Calculated properties

Ta₂Se₃ [P2₁/m, monoclinic], +1.5% [100] uniaxial strain; r2SCAN; calculated E_gap 0.00 eV
ordered In₀.₅Ga₀.₅N [P3̄m1, trigonal]; HSE06; calculated E_gap 1.55 eV; vs experimental value: In0.5Ga0.5N (alloy, wurtzite, P63mc): band gap 1.75 eV (film, 295 K, optical absorption)
K2GeBr4 [I4/mmm]; MS0; E_form -1.36 eV per atom
C₆H₂F₄O₂ [P2₁/c, monoclinic]; r2SCAN+D3(BJ); atomic volume 10.4 A^3/atom
Zn₂SiAs₃ [Cm, monoclinic]; MACE-MPA-0 (machine-learned potential); lowest ω_opt(Γ) (< 0 if imaginary) 56.59 cm⁻¹
NaMg₂AlSe₄ [I4̄2m, tetragonal]; PBEsol (remark: without LO-TO splitting); ω_max(Γ) 359 cm⁻¹
Rb2PbCd2Se4 [C2/m], at 6 GPa; HSE06; energy at which optical absorption first reaches 10 per micrometre 3.231 eV; optical reflectance for 589 nm light 21.98 %; RI at 589 nm 2.766; extinction coefficient k at 589 nm 0.000; RI at 193 nm 1.841; extinction coefficient k at 193 nm 1.702
famatinite-type In3GaAs4 [I-42m], -3% uniaxial strain along [001]; BEEF-vdW; calculated E_gap 0.00 eV; vs experimental value: unstrained In3GaAs4 (alloy, F-43m): band gap 0.57 eV (13 K, photoluminescence)
NbSn2S6 [C2/m], -1.5% uniaxial strain along [001]; r2SCAN+rVV10; N(E) within ~0.2 eV of EF 0.205 states/eV per atom
C7H4NiO2S7 [C2/c], at 2 GPa; vdW-DF-cx; calculated minimum direct energy gap 0.422 eV
Ti5S4Se6 [Cm], Cm order with 47% unlike pairs; vdW-DF-C09; calculated E_gap 0.00 eV
In5AsSb4 [R3m], +4.5% biaxial strain in the (0001) plane, other dimensions held; PET-MAD-S 1.6 (machine-learned potential); E_strain 42.09 meV/atom; mean in-plane stress σ∥ (positive = tensile) 4.065 GPa
PtAgCuAl [Pmmm, orthorhombic], +2.25% shear deformation between [010] and [100]; WC; calculated E_gap 0.00 eV
Mo₃MnGa₂C₂ [P3m1, trigonal]; PBEsol; calculated E_gap 0.00 eV
GdPdAl [Pnma, orthorhombic]; v2-sregTM; total magnetic moment per atom 2.41 μ_B/atom
W2CoPtNi2 [P4mm]; PET-OMat-S (machine-learned potential); compression modulus 234 GPa
NbAu₂Co [P4/mmm, tetragonal]; optB86b-vdW+SOC; N(E) within ~0.2 eV of EF 1.391 states/eV per atom; largest atomic spin magnetic moment 1.057 Bohr magnetons; largest orbital moment magnitude on any atom 0.006 Bohr magnetons
Pb₂CdSeO₆ [Fm3̄m, cubic]; SevenNet-0 (machine-learned potential); atomic volume 13.6 A^3/atom
BaAg₂Ge₃ [P6/mmm, hexagonal]; SevenNet-l3i5 (machine-learned potential); lowest ω_opt(Γ) (< 0 if imaginary) -54.11 cm⁻¹
CuAlO2 [C2]; HSE06; calculated minimum direct energy gap 2.056 eV
FeRh₂Ga₃ [P4/mmm, tetragonal], using the FeRh₂Al₃ cell parameters; r2SCAN; C33 360.9 GPa; C44 114.0 GPa; Voigt-Reuss-Hill Poisson ratio ν_VRH 0.300; longitudinal wave speed cL in a polycrystal 6.034 km s⁻¹; transverse elastic wave velocity in the polycrystal 3.227 km s⁻¹; ΘD (elastic) 461.2 K
C₁₆H₁₀ZnN₄S₄ [C2, monoclinic]; LDA; hole conductivity effective mass (directional harmonic mean) 4.278 m_0
strontium calcium orthosilicate (SrCaSiO₄) [Cmcm, orthorhombic]; r2SCAN; ΘD (elastic) 668.8 K
TaMnPd₆ [P4/mmm, tetragonal], at 15 gigapascals; PET-OMat-S (machine-learned potential); atomic volume 14.3 A^3/atom